DFT results

## Co$_3$Ir (space group P6$_3$/mmc, no. 194)
PBE results
average volume per atom: 12 Å3/atom

## Pb$_2$SSe$_2$Sn$_2$Te (space group P4/mmm, no. 123), 1/1 superlattice
PET-OMat-S (machine-learned potential) results
average volume per atom: 30 Å3/atom

## As$_2$I$_2$SSe (space group Pmn2$_1$, no. 31)
PET-MAD-S 1.6+D3(BJ) (machine-learned potential) results
average volume per atom: 28 Å3/atom

## C$_2$Nb$_2$STa$_2$Te (space group Pmn2$_1$, no. 31), 2/2 superlattice
PBE results
average volume per atom: 15 Å3/atom

## CdSeTeZn (space group Pmm2, no. 25)
PBEsol results
average volume per atom: 28 Å3/atom

## Ge$_3$S$_2$SnTe$_2$ (space group Pm, no. 6)
rev-vdW-DF2 results
average volume per atom: 26 Å3/atom

## Cu2ScAlO4 (space group P-3m1), 1 + 1 superlattice
MACE-MPA-0 (machine-learned potential) results
average volume per atom: 12 Å3/atom

## LiNaSb$_2$Se$_4$ (space group P2$_1$/m, no. 11), 2/2 superlattice
MACE-MPA-0 (machine-learned potential) results
average volume per atom: 26 Å3/atom

## cubic perovskite barium metatitanate
rigid-ion Morse (force field) results
average volume per atom: 13 Å3/atom
experimental value: volume 12.87 Å³/atom (diffraction)

## tin monocarbide (space group P6$_3$mc, no. 186)
SevenNet-0 (machine-learned potential) results
average volume per atom: 16 Å3/atom

## AsGa$_4$PSb$_2$ (space group P-4m2, no. 115), 1/1 superlattice
PBE results
average volume per atom: 26 Å3/atom

## ZrWSn2Se8 (space group C2/m)
r2SCAN results
average volume per atom: 27 Å3/atom

## CdMgS$_3$TeZn$_2$ (space group Pmm2, no. 25), 3/3 superlattice
PBE results
average volume per atom: 25 Å3/atom

## CNNb$_2$ (space group Pmm2, no. 25)
LDA results
average volume per atom: 11 Å3/atom

## CoGe$_4$Ni (space group P4/mmm, no. 123)
PBE results
average volume per atom: 15 Å3/atom

## LaYAl2O6 (space group R-3), 2 + 2 superlattice
BLYP results
average volume per atom: 11 Å3/atom

## AlAs$_2$In (space group R3m, no. 160)
PET-OMAD-S+D3(BJ) (machine-learned potential) results
average volume per atom: 25 Å3/atom

## GaAlO3 (space group Cm)
PBEsol results
average volume per atom: 10 Å3/atom

## KOSeTl (space group Pmm2, no. 25)
SevenNet-0 (machine-learned potential) results
average volume per atom: 28 Å3/atom

## AlBN2 (space group P3m1)
MACE-MPA-0 (machine-learned potential) results
average volume per atom: 8 Å3/atom

## InN$_3$Sc$_2$ (space group P3m1, no. 156)
PBE results
average volume per atom: 15 Å3/atom

## Hf2N (space group P42/mnm)
PBE results
average volume per atom: 16 Å3/atom

## InGaPSb (space group P3m1)
LDA results
average volume per atom: 26 Å3/atom

## CNTaTi (space group P3m1, no. 156)
PET-OMat-S (machine-learned potential) results
average volume per atom: 11 Å3/atom

## Co$_2$GeNiPdSi$_3$ (space group Pm, no. 6), 1/1 superlattice
LDA results
average volume per atom: 12 Å3/atom

## O$_6$RuSr$_2$Ti (space group P4/mmm, no. 123)
PBE results
average volume per atom: 12 Å3/atom

## rutile (titanium(IV) oxide)
PBE results
average volume per atom: 11 Å3/atom
experimental value: volume 10.39 Å³/atom (300 K, diffraction)

## AlInP$_2$S$_2$Zn$_2$ (space group R3m, no. 160), 1/1 superlattice
SevenNet-l3i5 (machine-learned potential) results
average volume per atom: 22 Å3/atom

## CoNiGeSi (space group Pmm2)
PET-OMat-S (machine-learned potential) results
remark: doubtful: it relaxed to a cell whose proportions differ from the given one's by over 8%
average volume per atom: 12 Å3/atom

## Ni$_2$RhRu (space group P3m1, no. 156)
PET-OMat-S (machine-learned potential) results
average volume per atom: 13 Å3/atom

## FeHfNi (space group Imma, no. 74), 1/1 superlattice
PBE results
average volume per atom: 14 Å3/atom

## Pb2SSe (space group P4/nmm)
PBEsol results
average volume per atom: 27 Å3/atom